formula & space group & system & functional & remark & result & expt. \\
\hline
Cs2AuBi & P2_1/m, No. 11 & - & r²SCAN & - & formation energy from the elements -0.54 eV per atom & - \\
ErMo3 & Pmc21 & - & r²SCAN & - & mass density 9.93 g cm⁻³; formation energy with respect to competing phases 48 meV atom⁻¹; electronic DOS g(E_F) 0.67 per eV per atom & - \\
Li3MnAl3O7 & R-3m, No. 166 & - & r2SCAN+U & - & net magnetization 0.00 Bohr magnetons per atom & - \\
dimagnesium silicate & Pbam, No. 55 & - & HSE06 & - & calculated lowest direct bandgap 6.53 eV & Mg2SiO4 (forsterite, Pnma): band gap 8.8 eV (298 K, approximate value) \\
LiBa2Al(BF4)2F6(10-11) surface & R3, No. 146 & - & r²SCAN & - & γ_surf 0.41 J/m^2 & - \\
YOsO4 & P2_1/c, No. 14 & - & HSE06 & - & largest atomic magnetic moment 1.27 μ_B; saturation magnetization 0.00 T; energy advantage of parallel spin alignment over the best alternative arrangement -184 meV per magnetic atom & - \\
In2IrO5 & P-1, No. 2 & spin-unpolarized & r²SCAN & - & volume per atom 12.5 Å3/atom & - \\
Cu2TiO3 & C2/m & - & r2SCANh & - & formation energy from the elements -1.89 eV per atom & - \\
YCrNbO7 & R3m, No. 160 & - & r2SCAN+rVV10 & - & net magnetization 0.00 Bohr magnetons per atom & - \\
MgNiH2 & P4/mmm, No. 123 & - & r²SCAN & - & average energy required to remove all H2 0.75 eV per molecule; total releasable H2 content by weight 2.37 % & - \\
VPd5Se & P4/mmm, No. 123 & - & GGA-PBEsol & - & volume per atom 15.5 Å3/atom & - \\
NaLaRe2O6 & Pmc2_1, No. 26 & - & HSE06 & - & net magnetization 0.00 Bohr magnetons per atom & - \\
TiTaFe4Ge2 & P4/mmm, No. 123 & - & r²SCAN & - & formation energy from the elements -0.18 eV per atom & - \\
elemental sulfur & P3_121, No. 152 & - & r2SCAN+D4 & - & mass density 2.10 g cm⁻³; formation energy with respect to competing phases 42 meV atom⁻¹ & S (rhombic α, Fddd): density 2.07 g/cm³ (293 K) \\
Ca11La3Sm2O14 & P4/mmm, No. 123 & - & r2SCAN0 & - & volume per atom 15.6 Å3/atom & - \\
AuGaHfO3 & P21/c & - & r²SCAN & - & formation energy from the elements -2.43 eV per atom & - \\
Mg2CrAu & P2_1/m, No. 11 & - & r²SCAN & - & mass density 6.89 g cm⁻³; formation energy with respect to competing phases 52 meV atom⁻¹; atomisation energy per atom 2.91 eV per atom; electronic DOS g(E_F) 0.35 per eV per atom & - \\
CuCoInO4 & P1 & - & r2SCAN+U & the magnetic order is undecided & net magnetization 0.08 Bohr magnetons per atom & - \\
TaNb5WBi(120) surface & Pmm2, No. 25 & - & r²SCAN & - & vacuum work function 3.99 eV & - \\
ScKr2F7 & P4mm, No. 99 & - & r²SCAN & - & volume per atom 17.4 Å3/atom & - \\
GaSnSb(11-26) surface & P6_3/mmc, No. 194 & - & r2SCAN+rVV10 & perhaps lowered by a distortion & γ_surf 0.73 J/m^2 & - \\
GaGe3N5 & P6_3/m, No. 176 & - & r²SCAN & - & net magnetization 0.00 Bohr magnetons per atom & - \\
NiHf2O6 & Pbcn, No. 60 & - & r2SCAN+U & - & mass density 8.93 g cm⁻³; formation energy with respect to competing phases 152 meV atom⁻¹ & - \\
FeRu & P6_3/mmc, No. 194 & - & GGA-PBEsol & - & mass density 10.90 g cm⁻³; formation energy with respect to competing phases 145 meV atom⁻¹; electronic DOS g(E_F) 1.15 per eV per atom & - \\
lithium astatide & Fm-3m, No. 225 & - & r2SCAN+rVV10 & - & mass density 6.14 g cm⁻³; formation energy with respect to competing phases -801 meV atom⁻¹ & - \\
Ta2O3 & R-3 & - & r²SCAN & - & net magnetization 0.00 Bohr magnetons per atom & - \\
Ti3H2Se3 & P-62m & - & r²SCAN & - & mass density 5.91 g cm⁻³; formation energy with respect to competing phases 109 meV atom⁻¹; atomisation energy per atom 4.23 eV per atom; electronic DOS g(E_F) 0.47 per eV per atom & - \\
chromium diboride & P6_3/mmc, No. 194 & double counting: fixed, bands: r2scan, kelvin: 300 & r2SCAN+DMFT at 300 K with a fixed double counting, paramagnetic & - & DMFT bandgap E_g in the PM phase 0.0 eV; maximum single-axis long-lived local moment of the paramagnetic phase from DMFT 0.49 μ_B; max. local √⟨m_z²⟩ (DMFT) 2.04 μ_B & CrB2 (P6/mmm): band gap 0 eV (a metal, no gap) \\
CaPdO3 & Cmcm & - & r²SCAN & - & calculated band gap 1.09 eV & - \\
ZnScN & Amm2 & - & r²SCAN & - & net magnetization 0.00 Bohr magnetons per atom & - \\
Ti8C3N & P6_3mc, No. 186 & - & r²SCAN & - & net magnetization 0.00 Bohr magnetons per atom & - \\
RuTeSe5 & P-1, No. 2 & spin-unpolarized & r2SCAN+rVV10 & - & calculated band gap 0.00 eV & - \\